Q: What does DFT (r2SCAN) give for the O_i^0 defect in trigonal TaNbN (space group P31m, no. 157) (27-atom host supercell)?
A: The greatest distance moved by any host atom is 0.089 Å.

Q: What does optB86b-vdW give for a sheet of CuSnO2 (space group P4mm) (3 layers) (remark: doubtful)?
A: The electron work function is 5.4 eV.

Q: What does DFT (r2SCAN) give for a (001)-oriented film of potassium fluoride (around 14 angstroms thick, outermost potassium swapped out for silver)?
A: The ionization potential (IP) is 6.4 eV.

Task: estimate the DFT (PBE) result for the C_N defect in cubic germanium(IV) nitride (space group I-43d, no. 220) (1/16 substitution).
Answer: energy of substitution 2.1 eV

Task: estimate the DFT (PBE) result for the orthorhombic LiBC5 (010) surface (space group Amm2, no. 38) (film 7.6 angstroms in thickness).
Answer: average nearest-neighbor distance 1.499 Å, slab thickness between the outermost nuclei 6.455 Å and minimum atomic pair distance r_min 1.252 Å

Task: estimate the DFT (PBEsol) result for a (001)-oriented film of copper (around 7 angstroms thick, outermost copper swapped out for antimony).
Answer: theoretical electronic band gap 0.0 eV

Task: estimate the DFT (PBE) result for cubic Ge3C5 (space group P-43m, no. 215).
Answer: K_0 206 GPa

Task: estimate the rev-vdW-DF2 result for an atomically thin sheet of 1T-tantalum(IV) sulfide (2 ML).
Answer: DOS within ~0.2 eV of E_F 0.513 states/eV per atom

Q: What does DFT (PBEsol) give for tetragonal MgCdZn2O4 (space group I4/mmm, no. 139)?
A: The volume is 11 Å³/atom.

Q: What does r²SCAN+rVV10 give for the Si_B defect in cubic boron nitride (1/27 substitution)?
A: The energy of substitution is 5.4 eV.

Q: What does RPBE+D3 give for hexagonal InGaSSe (space group P6_3mc, no. 186)?
A: The theoretical E_g^dir is 0.684 eV.

Task: estimate the MEAM (force field) result for hexagonal PdNi (space group P-6m2, no. 187).
Answer: min. optical phonon freq. at Γ (imag. as negative) 118.0 cm⁻¹

Q: What does HSE06@PBE give for the rhombohedral Al2PAs (11-20) surface (space group R3m, no. 160) (film 15.8 angstroms in thickness)?
A: The theoretical E_g^dir is 2.224 eV.

Task: estimate the DFT (PBEsol) result for the tetragonal niobium arsenide (100) surface (space group I4_1md, no. 109) (film 6.9 angstroms in thickness).
Answer: electron work function 4.6 eV

Q: What does PET-MAD-S 1.6+D3(BJ) (machine-learned potential) give for monoclinic SnPtS4 (space group C2/m, no. 12)?
A: The min. optical phonon freq. at Γ (imag. as negative) is 30.88 cm⁻¹.

Q: What does DFT-LDA give for the (10-10) surface of NiAs-type NiBi (space group P63/mmc) (14.5 Å film)?
A: The theoretical electronic band gap is 0.0 eV.
Measurements on bulk NiBi (B8_1, P63/mmc) find a band gap of 0 eV (a metal, no gap).

Q: What does Stillinger-Weber (force field) give for Hg2SeS (space group P-4m2)?
A: The isotropic shear modulus μ (Hill approximation) is 21.27 GPa, the Young's modulus (Voigt–Reuss–Hill average) is 56.99 GPa, the mixing energy relative to HgSe and HgS in the F-43m structure is 3.658 meV/atom, the Poisson's ratio (Voigt–Reuss–Hill average) is 0.340, the polycrystalline longitudinal sound velocity is 3.311 km/s and the polycrystalline transverse sound velocity is 1.631 km/s.

Q: What does HSE06@PBE give for monoclinic Ga2TeSe (space group Cm, no. 8)?
A: The theoretical electronic band gap is 1.2 eV.
Measurements on GaTe0.5Se0.5 (alloy, monoclinic, C2/m) find a band gap of 1.8 eV (nanostructure, photoluminescence).

Task: estimate the PBE+D3(BJ) result for an atomically thin sheet of monoclinic Zr2S2SeTe (space group Pm, no. 6) (3 ML).
Answer: average nearest-neighbor distance 2.628 Å, geometric thickness (center to center of the outermost atoms) 15.58 Å and mean interlayer spacing ⟨d⟩ 6.125 Å

Task: estimate the PET-MAD-S 1.6+D3(BJ) (machine-learned potential) result for the cuprite-type silver(I) oxide (111) surface (film 8.1 angstroms in thickness).
Answer: surface energy per unit area 0.8 J m⁻²

Task: estimate the PBE0@PBE result for the S_Te defect in cubic Cd3HgTe4 (space group P-43m, no. 215) (1/16 substitution).
Answer: theoretical widest band gap in the vicinity of the Fermi level 1.821 eV and theoretical gap between the highest occupied and lowest unoccupied levels 1.821 eV
When Cd0.75Hg0.25Te (alloy, F-43m) is measured, the optical gap is 1.15 eV (film, electrodeposited as x = 0.72, annealed at 300 C with Hg loss, optical absorption).

Task: estimate the DFT (r2SCAN) result for NiAs-type vanadium phosphide (remark: doubtful).
Answer: average Fermi velocity 2.420 10⁵ m/s

Task: estimate the HSE06@PBE result for the Li_Sn^0 defect in rhombohedral lithium tin trichloride (space group R3c, no. 161) (30-atom host supercell) (remark: doubtful).
Answer: theoretical widest band gap in the vicinity of the Fermi level 2.678 eV, theoretical gap between the highest occupied and lowest unoccupied levels 0.898 eV, net spin magnetization integrated over the cell 0.998 μB and highest spin moment of any atom 0.233 μB

Q: What does HSE06+D3(BJ) give for hexagonal SnSSe (space group P6_3mc, no. 186) (+0.75% biaxial strain in the (0001) plane, indexed on the ordered cell)?
A: The theoretical widest band gap in the vicinity of the Fermi level is 1.314 eV and the theoretical gap between the highest occupied and lowest unoccupied levels is 1.314 eV.
Measurements on SnSSe (alloy, P-3m1) find a band gap of 1.59 eV (nanostructure, diffuse reflectance).